r2SCAN meta-GGA gives Ru2GeTi (space group P4/mmm, No. 123) a lowest zone-centre optic mode frequency (negative when imaginary) of 120.4 cm-1, an e-ph resistivity at 300 K (I ∥ ab) of 20.21 μΩ·cm, a c-axis electron-phonon resistivity at 300 K of 73.73 μΩ·cm, an electron-phonon interaction constant lambda of 0.282 and an electronic mean free path at T = 300 K of 12.27 nm.
DFT (PBEsol) predicts that rock-salt MgO has an electron band mass of 0.34 m₀.
WC gives CaMg2Bi2 (space group P-3m1, No. 164) a hole eff. mass (directional harmonic avg.) of 0.096 m₀. When it is measured, the hole mass is 0.46 m_e (single crystal, density-of-states mass from room-temperature Seebeck and Hall data).
GW (G0W0@PBE) gives zinc-blende AlAs (space group F-43m, No. 216) a calculated E_g (direct) of 2.936 eV. As measured, it has a smallest direct gap of 3.1 eV (0 K, at zone centre).
PET-OMAD-S (machine-learned potential) predicts that Ag3Pt (space group Pm-3m, No. 221) has a volume per atom of 16.1 Å³/atom.
r2SCAN+rVV10 gives hcp Cd a K_0 of 56 GPa. Experimentally, it has a bulk modulus of 46 GPa.
DFT-LDA gives Sr2PBr (space group R-3m) an electron band mass of 0.43 m₀.
DFT (PBEsol) predicts that AlBP2 (space group R3m) (+2% uniaxial strain along [11-20], other dimensions held) has a strain energy per atom of 3.554 meV per atom and a uniaxial normal stress (compression negative) of 3.700 GPa.